Calculated properties

Formula	Space group	Case	Method	Remark	Result	measured
orthorhombic Gd₃SiO₅N	Cmc2₁	-	PBEsol, at the ground state's structure	-	Ce(III) 5d level depth below EC (est.) 0.74 eV	-
rhombohedral cobalt aluminum oxide CoAl₃O₆	R3	-	r2SCAN+U	-	computed direct band gap 3.40 eV	-
Ni5Mn2O8	Immm	(001) surface	DFT (r2SCAN)	may be polar	specific surface energy 1.1 J m⁻²	-
tetragonal palladium zirconium telluride PdZrTe	P4/nmm	-	DFT (r2SCAN)	-	incompressibility 102 GPa	-
orthorhombic Sc₅Sb₂Te₂	Cmce	-	r2SCAN+rVV10	-	density 5.70 g/cc; E_hull (compound itself excluded from the hull) 83 meV/atom; cohesive energy Ec 4.62 eV atom⁻¹; electronic DOS g(EF) 0.84 per eV per atom	-
Ir6ZnGa5	Immm	(100) surface	DFT (r2SCAN)	on (100), nearest to Ga and Ir	E_ads(dissociated H₂O, adjacent fragments, r2SCAN) -0.80 eV	-
Zr2Co3Sn2	R3m	-	DFT (r2SCAN)	-	volume per atom 17 Å3/atom	-
tetragonal zirconium silver hydride Zr₂AgH₃	P4/nmm	-	DFT (r2SCAN)	-	incompressibility 130 GPa	-
(0001)-oriented trigonal magnesium titanium vanadium oxide MgTiV₄O₉ surface	P-3	-	DFT (r2SCAN)	-	vacuum work function 3.6 eV	-
Zn2OS	Pna21	-	HSEsol	-	computed band gap 2.9 eV	ZnO0.5S0.5 (alloy): band gap 2.6 eV (films by pulsed laser deposition and ALD)
RbNa2	P6/mmm	-	DFT (r2SCAN)	-	modulus of rigidity 2 GPa; elastic modulus 5 GPa	-
(021)-oriented monoclinic Hf₂₃UCO₂₃N₁₆ surface	Pm	-	DFT (r2SCAN)	-	specific surface energy 1.2 J m⁻²	-
hexagonal Ta-Pt-Zn compound Ta₄PtZn₂	P6/mmm	neutral Ta vacancy, under tantalum-rich conditions	DFT (r2SCAN)	-	defect formation energy 1.9 eV	-
(01-13)-oriented trigonal hafnium tantalum nitride Hf₇Ta₅N₁₈ surface	P3	-	DFT (r2SCAN)	-	specific surface energy 1.7 J m⁻²	-
Ti3CuC2	P63/mmc	(0001) surface	DFT (PBEsol)	-	specific surface energy 1.6 J m⁻²	-
trigonal Ru-Rh compound Ru₂Rh₃	P-3m1	-	DFT (r2SCAN)	-	ΔHf 0.0 eV atom⁻¹	-
monoclinic Mn-Rh-Hg compound MnRh₂Hg	P2₁/m	-	DFT (r2SCAN)	-	ΔHf -0.1 eV atom⁻¹	-
tetragonal nickel boride Ni₅B₃	I4/mcm	-	DFT (r2SCAN)	-	volume per atom 8 Å3/atom	-
orthorhombic barium nickel oxide BaNiO₂	Cmcm	-	r2SCAN+U+rVV10	-	volume per atom 15 Å3/atom	volume 15.58 Å³/atom (diffraction)
(311)-oriented cubic zirconium tantalum carbide ZrTaC surface	F-43m	-	DFT (r2SCAN)	-	specific surface energy 2.4 J m⁻²	-
rhombohedral tantalum niobium oxide TaNb₃O₆	R-3	-	DFT (r2SCAN)	-	computed band gap 0.6 eV	-
(100)-oriented triclinic copper hafnium iodide Cu₂HfI₆ surface	P1	-	r2SCAN+D4	-	specific surface energy 0.1 J m⁻²	-
tetragonal magnesium cobalt iridium boride Mg₂CoIr₅B₂	P4/mbm	neutral Co vacancy	DFT (r2SCAN)	-	ΔM_tot per vacancy 2.83 μB	-
tetragonal Sc-Pd-Cu compound Sc₃PdCu	P4/nmm	-	DFT (r2SCAN)	-	density 5.34 g/cc; E_hull (compound itself excluded from the hull) 53 meV/atom; cohesive energy Ec 4.46 eV atom⁻¹; electronic DOS g(EF) 0.73 per eV per atom	-